DFT results

At the vdW-DF2 level, tetragonal diiron boride (No. 140) shows a mean atomic volume of 9.5 Å³ per atom. Experiment gives it a volume of 9.24 Å³/atom (diffraction). At the HSE06+D3 level, tetrahedrite Cu12Sb4S13 shows a magnetization M of 0.07 μB/atom. At the GGA-PBE level, rocksalt cesium fluoride (No. 225) shows a static dielectric constant ε_0 of 11.1. Measurements on it find a static permittivity of 7.77 (NaCl structure, 200 K). According to vdW-DF3-opt2, filled skutterudite CeFe4P12 (Im-3) has a formation energy from the elements of -0.73 eV/atom. According to MS2, gamma′-tetrairon nitride (No. 221) has a mean atomic volume of 10.8 Å³ per atom. In experiments on Fe4N (P-43m), the volume is 10.89 Å³/atom (diffraction). At the BEEF-vdW level, orthorhombic Sb2Se3 (Pnma) shows a P-wave velocity of 2.12 km/s, a speed of sound (shear) of 1.12 km/s and a Debye temp. of 104 K. Experimentally, it has a Debye temperature of 240 K (80 K). According to PBE+U, Zn2Mo3O8 (zinc molybdenum oxide) (No. 186) has a formation energy from the elements of -1.79 eV/atom. According to RPBE, CsCl-type YAu has an a-axis lattice constant of 3.641 Å. Experiment gives YAu (Pm-3m) a = 3.559 Å (diffraction).